Computed values

Bi2O2Te (I4/mmm); PBEsol+D3; DOS near EF (about ±0.4 eV) 0.082 states/eV per atom
NbIr3 (P63/mmc); DFT-LDA; DOS near EF (about ±0.4 eV) 0.429 states/eV per atom
LaSc2Ga3 (P4/mmm); DFT (r2SCAN); DOS near EF (about ±0.4 eV) 0.533 states/eV per atom; largest normal-mode wavenumber at the simulation cell's Brillouin-zone center 252.2 cm⁻¹
CrAu4 (C2/m), biaxially strained by +4.5% in the (001) plane, cell otherwise fixed; HISS; DOS near EF (about ±0.4 eV) 0.258 states/eV per atom; largest local magnetic moment (spin contribution) 4.302 μB; strain energy per atom 52.95 meV/atom; mean in-plane stress σ∥ (positive = tensile) 9.534 GPa; vs experiment: unstrained CrAu4 (Au4X structure, I4/m): ordered moment = 3.2 μB (for Cr, literature magnetic measurement)
HfSnTe3S (P-1); HSE12s; DOS near EF (about ±0.4 eV) 0.297 states/eV per atom
SrNbO2 (C2/m), lattice parameters set to SrVO2 values; rMGGAC; DOS near EF (about ±0.4 eV) 0.493 states/eV per atom
HfFe2Pd9 (P-3m1); PBEsol+SOC (remark: not the ground state); DOS near EF (about ±0.4 eV) 0.896 states/eV per atom; largest local magnetic moment (spin contribution) 3.340 μB; highest atom-resolved orbital moment mL in absolute value 0.078 μB
Nb3In (P4/mmm); DFT-LDA; DOS near EF (about ±0.4 eV) 0.649 states/eV per atom
Ta3Te2 (I4/mmm); DFT (r2SCAN); DOS near EF (about ±0.4 eV) 0.510 states/eV per atom
Zr2Co2Ag (C2/m); SOGGA; DOS near EF (about ±0.4 eV) 0.925 states/eV per atom; largest local magnetic moment (spin contribution) 0.000 μB
Au4Al2Sn3BiSb2 (I-42m); r²SCAN+SOC; DOS near EF (about ±0.4 eV) 0.375 states/eV per atom
Nb10FeCo (I4/mmm); HSEsol; DOS near EF (about ±0.4 eV) 0.827 states/eV per atom; spin polarisation in the vicinity of the Fermi level 11.18 %; largest local magnetic moment (spin contribution) 2.784 μB; Nb5Fe–Nb5Co mixing energy (P4/mmm endmembers as reference) -78.39 meV/atom
WSi2C3 (P63mc); DFT (PBEsol); DOS near EF (about ±0.4 eV) 0.287 states/eV per atom
Nb2Au3 (Fmmm); LDA (VWN); DOS near EF (about ±0.4 eV) 0.745 states/eV per atom
cubic perovskite PbMoO3; r²SCAN+rVV10; DOS near EF (about ±0.4 eV) 0.443 states/eV per atom
Ta4Mo3 (P6/mmm); DFT (PBEsol); DOS near EF (about ±0.4 eV) 0.819 states/eV per atom; Voigt–Reuss–Hill shear modulus 62.26 GPa; VRH Young's modulus 171.4 GPa; C11 345.1 GPa; C12 215.8 GPa; C13 147.5 GPa
Ti4CuAgAl6 (C2/m); rev-vdW-DF2; DOS near EF (about ±0.4 eV) 0.534 states/eV per atom
RhNiMg2 (P4/mmm); WC; DOS near EF (about ±0.4 eV) 0.518 states/eV per atom
ordered ScMoSn0.75Ge0.25 (I4mm); r²SCAN+SOC; DOS near EF (about ±0.4 eV) 0.714 states/eV per atom
ordered PtSi1.5Ge0.5 (Pm); DFT-LDA; DOS near EF (about ±0.4 eV) 0.339 states/eV per atom
NiBiSe (Pmn21); optPBE-vdW; DOS near EF (about ±0.4 eV) 0.578 states/eV per atom
ZrTi5N6 (P-3m1); LAK; DOS near EF (about ±0.4 eV) 0.387 states/eV per atom
Sc2AgGa3 (Pmm2); hybrid DFT (HSE06); DOS near EF (about ±0.4 eV) 0.425 states/eV per atom
Zr8As3P (I4mm); vdW-DF3-opt2; DOS near EF (about ±0.4 eV) 0.612 states/eV per atom
PtMg2 (Fm-3m); DFT (PBEsol) (remark: doubtful); DOS near EF (about ±0.4 eV) 0.319 states/eV per atom
CaPtGeSi2 (Fmm2); r²SCAN-L; DOS near EF (about ±0.4 eV) 0.301 states/eV per atom
GdCoGe3 (Fmm2); DFT (PBEsol); DOS near EF (about ±0.4 eV) 0.506 states/eV per atom; spin polarisation in the vicinity of the Fermi level -35.88 %; largest normal-mode wavenumber at the simulation cell's Brillouin-zone center 326.5 cm⁻¹; largest local magnetic moment (spin contribution) 6.925 μB
Pd2Cd5Au (Cmmm); DFT (r2SCAN); DOS near EF (about ±0.4 eV) 0.315 states/eV per atom; largest normal-mode wavenumber at the simulation cell's Brillouin-zone center 170.2 cm⁻¹
SnPb3Ge2Si2 (C2); vdW-DF-C09; DOS near EF (about ±0.4 eV) 0.175 states/eV per atom
FePtNi10 (C2/m), uniaxially strained by -2.4% along [010], zero transverse strain; DFT (r2SCAN); DOS near EF (about ±0.4 eV) 0.936 states/eV per atom; spin polarisation in the vicinity of the Fermi level -69.70 %; largest local magnetic moment (spin contribution) 3.222 μB; strain energy per atom 6.216 meV/atom; axial stress under uniaxial loading (tensile positive) -7.664 GPa
ordered Zr4Al0.5In0.5 (P4/m); DFT-LDA; DOS near EF (about ±0.4 eV) 1.109 states/eV per atom
AlIn3N2PAs (Pm); TASK; DOS near EF (about ±0.4 eV) 0.068 states/eV per atom